1. ZnCs4SbCl3 (No. 31): HSE06 calculated smallest direct band-gap energy Eg,dir 1.18 eV, calculated fundamental gap including spin–orbit effects 1.13 eV, D_calc 3.63 g/cc, signed distance to the hull of all other phases (positive above) 38 meV per atom
2. BaPH (R3m): HSE06 calculated smallest direct band-gap energy Eg,dir 1.97 eV
3. GaBiO3 (No. 161): HSE06 calculated smallest direct band-gap energy Eg,dir 4.46 eV
4. CuAg3BaS3 (No. 63): HSE06 calculated smallest direct band-gap energy Eg,dir 2.19 eV
5. BeMgCaN2 (No. 12): HSE06 calculated smallest direct band-gap energy Eg,dir 2.35 eV
6. o-phosphorus pentoxide: r²SCAN calculated smallest direct band-gap energy Eg,dir 6.42 eV
7. cadmium metasilicate (No. 148): HSE06 calculated smallest direct band-gap energy Eg,dir 4.33 eV, D_calc 6.07 g/cc, signed distance to the hull of all other phases (positive above) 164 meV per atom; vs experiment: CdSiO3 (P21/c): band gap = 5.1 eV (powder, 10 K, synchrotron UV-VUV luminescence excitation edge); CdSiO3 (orthorhombic): density = 4.93 g/cm³ (298 K)
8. InOOH-type scandium oxyhydroxide: r²SCAN calculated smallest direct band-gap energy Eg,dir 5.12 eV
9. Sn4MgTe5 (No. 156): HSE06 calculated smallest direct band-gap energy Eg,dir 1.14 eV
10. rhombohedral germanium selenide: HSE06 calculated smallest direct band-gap energy Eg,dir 0.64 eV; vs experiment: GeSe (Pnma): smallest direct gap = 1.15 eV (single crystal, room-temperature absorption)
11. Dion–Jacobson layered perovskite Nb2BiCsO7: HSE06 calculated smallest direct band-gap energy Eg,dir 4.11 eV, calculated fundamental gap including spin–orbit effects 3.99 eV, D_calc 6.16 g/cc, signed distance to the hull of all other phases (positive above) 0 meV per atom
12. TlSbSe2 (No. 11): HSE06 calculated smallest direct band-gap energy Eg,dir 1.23 eV; vs experiment: TlSbSe2 (monoclinic, P21): band gap = 0.82 eV (single crystal)
13. cavoite (V3CaO7): r2SCAN+U calculated smallest direct band-gap energy Eg,dir 2.34 eV
14. Ba3Si2O4Te3 (No. 160): HSE06 calculated smallest direct band-gap energy Eg,dir 2.82 eV
15. ThNI (P4/nmm): optB86b-vdW calculated smallest direct band-gap energy Eg,dir 2.59 eV
16. Ta2HgSr3O9 (No. 164): HSE06 calculated smallest direct band-gap energy Eg,dir 4.86 eV
17. m-hafnium oxide: HSE06 calculated smallest direct band-gap energy Eg,dir 5.76 eV; vs experiment: smallest direct gap = 5.61 eV (monoclinic, powder, 300 K, diffuse reflectance)
18. ScTlTe2 (No. 166): HSE06 calculated smallest direct band-gap energy Eg,dir 1.09 eV
19. CuGe2P3 (Imm2): HSE06 calculated smallest direct band-gap energy Eg,dir 0.57 eV, D_calc 4.34 g/cc, signed distance to the hull of all other phases (positive above) 7 meV per atom; vs experiment: CuGe2P3 (E1, F-43m): optical gap = 0.9 eV (powder, 300 K, diffuse reflection); CuGe2P3 (phase not stated): density = 4.318 g/cm³
20. In3Zn2Li2P5 (No. 119): r2SCAN+rVV10 calculated smallest direct band-gap energy Eg,dir 1.28 eV
21. HgBaGe2Se6 (No. 1): GGA-PBE calculated smallest direct band-gap energy Eg,dir 1.44 eV
22. Ca2B2O5 (P21/c): r²SCAN calculated smallest direct band-gap energy Eg,dir 5.48 eV
23. chalcopyrite BeGeAs2: HSE06 calculated smallest direct band-gap energy Eg,dir 1.70 eV, D_calc 4.87 g/cc, signed distance to the hull of all other phases (positive above) -63 meV per atom
24. BaB2H8 (No. 225): HSE06 calculated smallest direct band-gap energy Eg,dir 6.11 eV
25. AlGaSe3 (No. 9): HSE06 calculated smallest direct band-gap energy Eg,dir 2.51 eV
26. Nb3Ba4CsO12 (No. 166): HSE06 calculated smallest direct band-gap energy Eg,dir 5.99 eV
27. Li5ON (No. 160): HSE06+D3 calculated smallest direct band-gap energy Eg,dir 1.84 eV, D_calc 1.72 g/cc, signed distance to the hull of all other phases (positive above) 162 meV per atom
28. AgSb5S8 (No. 2): HSE06 calculated smallest direct band-gap energy Eg,dir 1.46 eV, calculated fundamental gap including spin–orbit effects 1.40 eV
29. PtLu6Cl10 (No. 2): HSE06 calculated smallest direct band-gap energy Eg,dir 1.59 eV
30. (N2O4)(Br2) (P-1): HSE06 calculated smallest direct band-gap energy Eg,dir 3.09 eV
31. rhombohedral Sb2Se3 (R-3m): HSE06 calculated smallest direct band-gap energy Eg,dir 0.32 eV; vs experiment: Sb2Se3 (orthorhombic, Pnma): smallest direct gap = 1.17 eV (298 K)
32. pyrochlore neodymium zirconate: HSE06 (remark: 4f levels left out) calculated smallest direct band-gap energy Eg,dir 5.17 eV